HSE06 gives Na<sub>2</sub>InAlS<sub>4</sub> in I-4, tetragonal a calculated VBM–CBM gap of 3.78 eV. MS2 predicts that Sc<sub>2</sub>InAlN<sub>4</sub> in Cmmm, orthorhombic has a calculated VBM–CBM gap of 1.32 eV. LDA gives Ti<sub>3</sub>In in I4/mmm, tetragonal (+1% uniaxial strain along [001]) a calculated VBM–CBM gap of 0.00 eV. optB86b-vdW predicts that In2Ga4AsP3Bi2 in C2 has a calculated VBM–CBM gap of 0.00 eV. LDA gives LuCuO2 in P63/mmc (-1.5% biaxial strain in the (10-10) plane) a calculated VBM–CBM gap of 2.50 eV. DD-r²SCANH gives Li<sub>3</sub>Y<sub>2</sub>ScS<sub>3</sub>Te<sub>3</sub> in P31m, trigonal a calculated VBM–CBM gap of 2.73 eV. r²SCAN-L gives BaPdAgCd in R3m, rhombohedral (on the lattice of BaPdAgIn) a calculated VBM–CBM gap of 0.00 eV. PBEsol+SOC predicts that FeAu in P4/nmm, tetragonal has a calculated VBM–CBM gap of 0.00 eV. HISS predicts that TiTaGaC in P-3m1, trigonal (-3% biaxial strain in the (0001) plane) has a calculated VBM–CBM gap of 0.00 eV. r²SCAN+SOC predicts that Pb<sub>2</sub>Sn<sub>2</sub>HgTe<sub>5</sub> in Cm, monoclinic has a calculated VBM–CBM gap of 0.16 eV. HSE06 gives BaSrAg2Se3 in Cm a calculated VBM–CBM gap of 1.85 eV. M06-SX gives Li<sub>2</sub>CdSnBr<sub>6</sub> in R3, rhombohedral (-0.75% biaxial strain in the (10-10) plane) a calculated VBM–CBM gap of 3.67 eV. LDA gives SnGeSi in P-3m1 (+4.5% biaxial strain in the (0001) plane, other dimensions held) a calculated VBM–CBM gap of 0.00 eV. r²SCANh gives Sr<sub>3</sub>InPO<sub>3</sub> in P6<sub>3</sub>/mmc, hexagonal a calculated VBM–CBM gap of 0.90 eV. r²SCAN gives Ag<sub>6</sub>N<sub>2</sub>O<sub>6</sub>SeS in R3, rhombohedral a calculated VBM–CBM gap of 1.32 eV. HSE06 gives tetragonal perovskite SrRuO<sub>3</sub> in I4/mcm, tetragonal (+2% uniaxial strain along [001]) a calculated VBM–CBM gap of 0.00 eV. Experiment gives unstrained SrRuO3 (Pnma) a band gap of 0 eV (a metal, no gap). HSE06 predicts that Ga<sub>2</sub>Al<sub>3</sub>N<sub>5</sub> in I4/mmm, tetragonal (at 2 GPa) has a calculated VBM–CBM gap of 3.45 eV. When Ga2Al3N5 (alloy, P63mc) is measured, the band gap is 5.0 eV (film, 10 K, band-edge photoluminescence peak). HSE06 gives Mg<sub>4</sub>AlSn in P4/mmm, tetragonal a calculated VBM–CBM gap of 0.00 eV. HSE06 gives MgHgZn<sub>2</sub>Se<sub>4</sub> in I-42m, tetragonal a calculated VBM–CBM gap of 1.93 eV. GW (G0W0 from PBEsol) predicts that InGaN<sub>2</sub> in P3m1, trigonal has a calculated VBM–CBM gap of 1.06 eV. In the lab, In0.5Ga0.5N (alloy, wurtzite, P63mc) shows a band gap of 1.75 eV (film, 295 K, optical absorption). HSE06 gives RuPt<sub>2</sub> in Immm, orthorhombic a calculated VBM–CBM gap of 0.00 eV. WC gives BaSiN2 in I-42d a calculated VBM–CBM gap of 2.15 eV. Experiment gives BaSiN2 (Cmce) a band gap of 4.1 eV (powder, diffuse reflectance). HSE06 predicts that Sc6Sn2SiTe3 in C2/m (at 2 GPa) has a calculated VBM–CBM gap of 0.00 eV. PBEsol gives anatase (TiO<sub>2</sub>) (+1.5% shear strain between [001] and [100]) a calculated VBM–CBM gap of 2.11 eV. Measurements on unstrained TiO2 (anatase, I41/amd) find a band gap of 3.2 eV. GW (G0W0 from r²SCAN) predicts that BeZnSe<sub>2</sub> in Pmn2<sub>1</sub>, orthorhombic has a calculated VBM–CBM gap of 3.57 eV. HSE06 gives SnCdTe2 in P3m1 (+1.5% biaxial strain in the (0001) plane) a calculated VBM–CBM gap of 0.41 eV. HSE06 gives K<sub>3</sub>InBr<sub>4</sub> in I4/mmm, tetragonal (+2.4% biaxial strain in the (001) plane) a calculated VBM–CBM gap of 3.26 eV. HSE06 predicts that BaTiTa<sub>2</sub>O<sub>8</sub> in P-3m1, trigonal has a calculated VBM–CBM gap of 4.65 eV. HSE06 gives BiSb<sub>3</sub>O<sub>8</sub> in C2, monoclinic (+3% biaxial strain in the (001) plane, other dimensions held) a calculated VBM–CBM gap of 3.41 eV. HSEsol gives PtNi<sub>5</sub> in P-6m2, hexagonal (-0.75% biaxial strain in the (0001) plane) a calculated VBM–CBM gap of 0.00 eV. LDA predicts that Ge<sub>3</sub>Ga<sub>3</sub>Sb<sub>3</sub>SeS<sub>2</sub> in P31m, trigonal (+2% uniaxial strain along [11-20], other dimensions held) has a calculated VBM–CBM gap of 0.46 eV. HSE06 predicts that Au<sub>8</sub>SeF<sub>6</sub> in R-3, rhombohedral (on the lattice of Au8SF6) (remark: doubtful) has a calculated VBM–CBM gap of 0.81 eV.